Simulation summary

Compound	Symmetry	System	Method	Remark	Result	measured
chalcopyrite zinc tin nitride	-	-	B3PW91	-	computed energy gap 1.45 eV	-
Sc₂Mg₃Ge	Pm	at the lattice parameters of Sc₂Pb₃Ge	rev-vdW-DF2	-	D(E) averaged from about 0.2 eV below to about 0.2 eV above EF 0.662 states/eV per atom	-
Ca₅P₈	C2/m	+2% biaxial strain parallel to (001)	HSE06 hybrid DFT	-	effective mass of electrons 0.49 m₀	-
cadmium tin nitride (CdSnN₂)	I4₁/amd	-	r2SCAN+rVV10	-	D(E) averaged from about 0.2 eV below to about 0.2 eV above EF 0.048 states/eV per atom	-
ScRh₄In₃	R-3m	-	vdW-DF-cx	-	V/N 16.5 Å³/atom	-
yttrium trifluoride (YF₃)	P6₃/mmc	-	HSE06 hybrid DFT	-	unit-cell parameter a 3.930 Å; unit-cell edge length c 6.935 Å; mass density 5.223 g cm⁻³; mean NN distance 2.264 Å	YF3 (Pnma): density = 5.07 g/cm³
Pb₂Zn₂SeTe₃	P3m1	-	rev-vdW-DF2	-	directionally averaged hole effective mass (harmonic mean) 0.480 m₀	-
MnFe₅Al₄	P4/mmm	-	DFT (PBEsol)	doubtful	C44 162.1 GPa; polycrystalline Poisson's ratio ν (Hill average) 0.253; isotropic aggregate VP 7.416 km/s; isotropic aggregate VS 4.267 km/s; θD^el 629.2 K	-
Ga3AlP2As2	Fmm2	+0.5% biaxial strain in the (100) plane	HSE06 hybrid DFT	-	V/N 21.7 Å³/atom	-
Cu2BiAlSe4	I-42m	on the lattice of Cu2TlAlSe4	r2SCAN meta-GGA	-	effective mass of electrons 0.69 m₀	-
Zr₃NbMg₂C₂	P-3m1	P3m1 atomic arrangement with 0% mixed pairs	r2SCAN+SOC	-	D(E) averaged from about 0.4 eV below to about 0.4 eV above EF 0.641 states/eV per atom; total energy with respect to the P3m1 configuration with 17% unlike-atom pairs 0.614 meV per atom	-
YSc₂In₂N₅	R3m	+2.25% strain along [0001], no Poisson relaxation	DFT (PBEsol)	-	directionally averaged hole effective mass (harmonic mean) 0.414 m₀; strain energy per atom 6.429 meV per atom; applied uniaxial stress (σ > 0 for tension) 7.637 GPa	-
HfTi₂Se₆	C2/m	-	DFT-LDA	-	D(E) averaged from about 0.2 eV below to about 0.2 eV above EF 0.202 states/eV per atom	-
BaMg2GaO4F	I4/mcm	-	DD-PBE0	-	computed energy gap 5.80 eV	-
Cd₅Sn₃	P4/mmm	-	r2SCAN-L	-	D(E) averaged from about 0.2 eV below to about 0.2 eV above EF 0.397 states/eV per atom	-
Ag₇Cu	C2/m	-	vdW-DF-cx	-	computed energy gap 0.00 eV	-
lithium aluminum selenide (LiAlSe₂)	I-42d	[100] axis strained uniaxially by -0.8%	SCAN	-	computed Eg (direct) 3.535 eV	unstrained LiAlSe2 (Pna21): band gap = 3.6 eV (powder, optical band gap)
GeSb2SeTe3	Pm	-2% biaxial strain in the (001) plane	HSE06 hybrid DFT	-	computed Eg (direct) 0.297 eV	-
Fe4Pt6CoNi	P4/mmm	at 4 GPa	DFT (PBEsol)	-	volume strain εV -1.387 %	-
InGa₃Sb₃As	R3m	-	PET-OMat-S (machine-learned potential)	-	heat of formation -0.17 eV per atom	-
C₃₈H₂₂	P2₁/c	under 1 GPa pressure	rVV10	doubtful: two programs disagree under rVV10	effective mass of electrons 2.84 m₀	-
Ge₄SiC₅	Cm	[010] axis strained uniaxially by +0.5%	r2SCAN meta-GGA	-	unit-cell parameter a 16.99 Å; cell length b 3.163 Å; unit-cell edge length c 4.583 Å; mass density 5.300 g cm⁻³; mean NN distance 1.845 Å; shortest Ge–X distance (X in the first shell) 1.968 Å	-
Pt₅PdS₁₂	C2/m	[100] axis strained uniaxially by -0.8%	r2SCAN+D3(BJ)	-	longest center-to-vertex distance in the Pd coordination polyhedron 2.388 Å; mean lateral strain ε_lat 0.281 %	-
AgCuAlInS₄	I-4	-	DFT (PBEsol)	-	C33 94.27 GPa; C44 31.87 GPa; polycrystalline Poisson's ratio ν (Hill average) 0.360; isotropic aggregate VP 4.949 km/s; isotropic aggregate VS 2.315 km/s; θD^el 282.4 K	-